First-principles data

CdGa$_{3}$InMgO$_{8}$ (R3m, No. 160) / PBE+D3 / volume 11.9 Å³/atom
N$_{2}$TaV (P$\bar{6}$, No. 174) / DFT (PBEsol) / volume 10.3 Å³/atom
AlO$_{3}$Y (P3m1, No. 156) / MACE-MPA-0 (machine-learned potential) / volume 13.1 Å³/atom [expt.: AlO3Y (P63/mmc): volume 12.34 Å³/atom (diffraction)]
Si$_{2}$Sr (P4$_{3}$32, No. 212) / DFT (r2SCAN) / volume 23.3 Å³/atom [expt.: volume 23.04 Å³/atom (diffraction)]
Fe$_{5}$Ni$_{4}$Pt (Pmmm, No. 47) / MACE-MPA-0 (machine-learned potential) / volume 12.0 Å³/atom
HfTiO4 (Pc) / DFT (PBEsol) / volume 10.7 Å³/atom
NaLiSiH6 (F-43m) / DFT (PBE) / volume 9.7 Å³/atom
W3Mo2 (C2/m) / EAM (force field) / volume 15.9 Å³/atom
Ge$_{3}$N$_{8}$Sn$_{3}$ (P$\bar{6}$, No. 174) / DFT (LDA) / volume 13.7 Å³/atom
Bi$_{2}$Sb$_{2}$Se$_{3}$Te$_{3}$ (Cm, No. 8) / PET-OMAD-S+D3(BJ) (machine-learned potential) / volume 28.2 Å³/atom
AgCl$_{6}$CsKSb (F$\bar{4}$3m, No. 216) / DFT (PBEsol) / volume 29.2 Å³/atom
InNaS$_{2}$ (R$\bar{3}$m, No. 166) / PET-OMAD-S (machine-learned potential) / volume 20.8 Å³/atom [expt.: volume 20.76 Å³/atom (diffraction)]
Ge$_{3}$Ni$_{2}$Pd$_{4}$ (Amm2, No. 38) / DFT (PBEsol) / volume 13.7 Å³/atom
CuGaS$_{2}$ (P4/mmm, No. 123) / DFT (r2SCAN) / volume 15.8 Å³/atom [expt.: CuGaS2 (I-42d): volume 18.72 Å³/atom (diffraction)]
Ag$_{2}$Cr$_{3}$S$_{5}$SeTe (P3, No. 143) / DFT (PBEsol) / volume 17.0 Å³/atom
Al2PAs (P3m1) / PET-MAD-S 1.6 (machine-learned potential) / volume 21.7 Å³/atom
AuNaSe (P6$_{3}$/mmc, No. 194) / PET-OMAD-S (machine-learned potential) / volume 22.5 Å³/atom
Ag$_{3}$Al$_{4}$ (R3m, No. 160) / EAM (force field) (remark: doubtful: it relaxed to a cell whose proportions differ from the given one's by over 8%) / volume 16.7 Å³/atom
Hf$_{2}$P$_{2}$S (P$\bar{3}$m1, No. 164) / DFT (PBE) / volume 19.2 Å³/atom
S$_{4}$SiSn (P$\bar{4}$m2, No. 115) / PBE+D3(BJ) / volume 22.9 Å³/atom
BaHf$_{4}$O$_{12}$PbSr$_{2}$ (P4/mmm, No. 123) / SevenNet-l3i5+D3(BJ) (machine-learned potential) / volume 14.2 Å³/atom
BiGe$_{2}$NbSbTa (Imm2, No. 44) / PET-OMat-S (machine-learned potential) / volume 20.1 Å³/atom
SSeW (C2/m, No. 12) / PBE+D3(BJ) / volume 18.7 Å³/atom
chalcopyrite MgP$_{2}$Si / PBE+D3 / volume 21.0 Å³/atom [expt.: volume 20.65 Å³/atom (diffraction)]
CdIn$_{2}$SSe$_{3}$ (P1, No. 1) / DFT (PBEsol) / volume 27.5 Å³/atom
CoNiSi$_{4}$ (P4/mmm, No. 123) / PET-OMat-S (machine-learned potential) / volume 12.9 Å³/atom
NbSi$_{4}$W (C2/m, No. 12) / DFT (PBEsol) / volume 13.9 Å³/atom
orthorhombic InS (Pnnm, No. 58) / DFT (PBEsol) / volume 23.1 Å³/atom [expt.: volume 23.29 Å³/atom (diffraction)]
tetragonal BaO$_{4}$W / SevenNet-0 (machine-learned potential) / volume 17.6 Å³/atom
O$_{4}$SiTi (Pmc2$_{1}$, No. 26) / SevenNet-l3i5 (machine-learned potential) / volume 19.6 Å³/atom
monoclinic ordered Al0.25In0.5Ga0.25N (#8) / DFT (r2SCAN) / volume 13.1 Å³/atom
C (R-3m) / rev-vdW-DF2 / volume 8.9 Å³/atom [expt.: C (Fd-3m): volume 5.67 Å³/atom (293 K, diffraction)]